Formula & Space group & Case & Functional & Remark & Result & lab value \\
\hline
KRbS & P4₂/mmc & - & HSE06 & - & crystallographic density Dx 2.352 g/cm3; mean NN distance 3.299 Å; lattice parameter along the a axis 5.389 Å; c lattice constant 7.618 Å; mean K-site bond distance (CN = 4) 3.299 Å & - \\
TiWCu & P4/nmm & - & r²SCAN & - & average volume per atom 15 Å3/atom & - \\
CdGa₄P₄Se & R3m & - & r²SCAN & doubtful & average κL at 300 K 14.92 W m⁻¹ K⁻¹; κph ∥ c at 300 K 5.800 W m⁻¹ K⁻¹; lattice thermal conductivity (κxx + κyy + κzz)/3 at 300 K with one isotope per element 15.58 W m⁻¹ K⁻¹ & - \\
B₄PAsSb₂ & Pmm2 & - & PBEsol & - & isotropic shear modulus μ (Hill approximation) 105.5 GPa; VRH Young's modulus 247.5 GPa; Poisson's ratio νH in the Hill approximation 0.173; Vickers hardness predicted by an empirical model 15.93 GPa; vL (polycrystal) 7.035 km/s; vt (polycrystal) 4.425 km/s & - \\
Sc₄HfTiIn₆ & I4/mmm & +2.25% biaxial strain in (001), no Poisson relaxation & HSE06 & - & net magnetization 0.3 μB/atom & - \\
Y2PtAg & Amm2 & - & LDA & - & D(E) averaged from about 0.2 eV below to about 0.2 eV above EF 0.656 states/eV per atom; average band velocity magnitude at EF 4.471 10⁵ m/s & - \\
HZnOF & Pnma & [100]–[010] shear strain: +3% & PET-OMat-S (machine-learned potential) & - & frequency of the lowest Γ-point optical mode (negative values denote imaginary frequencies) 57.32 1/cm & - \\
ZrS₂ & Fd3̄m & - & r²SCAN & - & bulk modulus K 44 GPa & ZrS2 (P-3m1): bulk modulus = 32.7 GPa (powder, synchrotron XRD without pressure medium) \\
alpha-Ge₃N₄ & - & (112̄0)-plane biaxial strain: +3.6% & r²SCAN & - & average volume per atom 13 Å3/atom & - \\
Nb₂Pt & P4/nmm & - & PBEsol & - & bulk modulus K 216 GPa & - \\
LaTaNbIr2 & F222 & - & OFR2 & - & D(E) averaged from about 0.4 eV below to about 0.4 eV above EF 0.623 states/eV per atom; formation energy referenced to the I4/mmm phases of LaTa₂Ir₂ and LaNb₂Ir₂ 0.839 meV atom⁻¹ & - \\
KAlO₃ & P4mm & - & PBEsol & without LO-TO splitting & highest optical phonon frequency at Γ 710 1/cm & - \\
Y₈Si₅C & I4̄ & (001)-plane biaxial strain: +2.4% & PET-OMat-S (machine-learned potential) & without LO-TO splitting & highest optical phonon frequency at Γ 338 1/cm & - \\
epsilon-Ti₂N & P4₂/mnm & - & PBEsol & - & lattice parameter along the a axis 4.903 Å; c lattice constant 3.003 Å; crystallographic density Dx 5.049 g/cm3; mean NN distance 2.058 Å; minimum first-shell distance around Ti 2.058 Å; maximum first-shell Ti–neighbour separation r_max 2.059 Å & a = 4.945, c = 3.034 Å (database), density = 4.913 g/cm³ (X-ray density) \\
TiWNi₂Zn₂ & P3̄m1 & - & PBEsol & - & D(E) averaged from about 0.2 eV below to about 0.2 eV above EF 0.427 states/eV per atom; isotropic shear modulus μ (Hill approximation) 84.69 GPa; VRH Young's modulus 221.2 GPa; elastic stiffness constant C11 342.7 GPa; elastic stiffness constant C12 128.1 GPa; elastic stiffness constant C13 102.2 GPa & - \\
HfPdAl2 & P4/mmm & on the lattice of HfPdGa2 & PBEsol & - & basal-plane ρλ 11.88 10⁻¹⁶ Ω m²; out-of-plane (c-axis) ρλ product 11.86 10⁻¹⁶ Ω m² & - \\